Calculations on Ba2LaRuO6 (space group R-3, No. 148) with hybrid DFT (HSE06) (remark: not the ground state) yield a computed band gap of 2.24 eV.
Calculations on BaSrPdAg (space group Amm2) (-2% biaxial strain in the (001) plane) with hybrid DFT (HSE06) yield a computed band gap of 0.00 eV.
Calculations on HfV3Ru4 (space group P4/mmm, No. 123) with HSEsol yield a computed band gap of 0.00 eV.
Calculations on SrCaAuP (space group F-43m) with HISS+SOC yield a computed band gap of 0.78 eV.
Calculations on Ag3PdNi (space group P2/m, No. 10) (at 4 gigapascals) with hybrid DFT (HSE06) yield a computed band gap of 0.00 eV.
Calculations on Cu2SnSiO6 (space group Pmm2, No. 25) (+1.5% [100]/[010] shear strain) with N12 (remark: not the ground state; doubtful: the gap is so narrow that the bands may be crossed or inverted) yield a computed band gap of 0.03 eV.
Experimentally, In0.5Al0.5P (zincblende random alloy, F-43m) has a smallest direct gap of 2.6 eV (film, low-temperature optical absorption). With MS2, we obtain for ordered In0.5Al0.5P (space group P3m1, No. 156) a computed band gap of 1.82 eV.
When ZnGa2GeN4 (alloy, P63mc) is measured, the band gap is 3.02 eV. Calculations on ZnGa2GeN4 (space group I-42m) with PBEsol0 yield a computed band gap of 3.63 eV.
With DFT (LDA), we obtain for RbGaGeBrCl5 (space group P1, No. 1) a computed band gap of 2.55 eV.
With DFT (PBEsol), we obtain for Ca2Y2AgAuTe6 (space group Amm2, No. 38) (-1% biaxial strain parallel to (001)) a computed band gap of 0.45 eV.
Calculations on Ga4AlAs3N2 (space group C2, No. 5) (at 12 gigapascals) with hybrid DFT (HSE06) yield a computed band gap of 1.54 eV.
Calculations on InGeO3 (space group P-31m, No. 162) with rVV10 yield a computed band gap of 0.96 eV.
Calculations on Sc2YGaN4 (space group R3m, No. 160) with CAM-B3LYP yield a computed band gap of 4.74 eV.
With BLYP, we obtain for NiAuIn (space group Imma, No. 74) (ε_[010] = +3%, uniaxial) a computed band gap of 0.00 eV.
With DFT (r2SCAN), we obtain for Hf2CCd (space group R3m) a computed band gap of 0.00 eV.
When unstrained TaN (ε, hexagonal, P-62m) is measured, the band gap is 0 eV (a metal, no gap). Calculations on TaN (space group I41md, No. 109) (+2.4% biaxial strain parallel to (001)) with hybrid DFT (HSE06) yield a computed band gap of 1.14 eV.
With hybrid DFT (HSE06), we obtain for BaCuSn3 (space group I4mm) (+1% biaxial strain in the (100) plane, other dimensions held) a computed band gap of 0.00 eV.
With hybrid DFT (HSE06), we obtain for CsSnGaCl6 (space group P312) a computed band gap of 3.88 eV.
Calculations on MgCo (space group P4/mmm) with PBEsol+DMFT yield a computed band gap of 0.00 eV.
Calculations on TaAsO5 (space group P4/nmm, No. 129) (uniaxial strain ∥ [110]: -3.6%, transverse dimensions constant) with DFT (r2SCAN) yield a computed band gap of 4.43 eV.
Calculations on ordered Cd0.5Zn0.5O (space group Pmc21, No. 26) with r²SCANh yield a computed band gap of 1.25 eV.
Calculations on LuCuO2 (space group R-3m, No. 166) (+2% biaxial strain parallel to (10-10)) with B3PW91 yield a computed band gap of 3.99 eV.
Measurements on BaCu2S2 (phase not stated) find a band gap of 2.3 eV. With SCAN, we obtain for BaCu2S2 (space group I41/amd, No. 141) a computed band gap of 1.79 eV.
Experimentally, BiNbO4 (phase not stated) has a band gap of 2.6 eV. With DFT (r2SCAN), we obtain for BiNbO4 (space group Cmc21, No. 36) a computed band gap of 2.76 eV.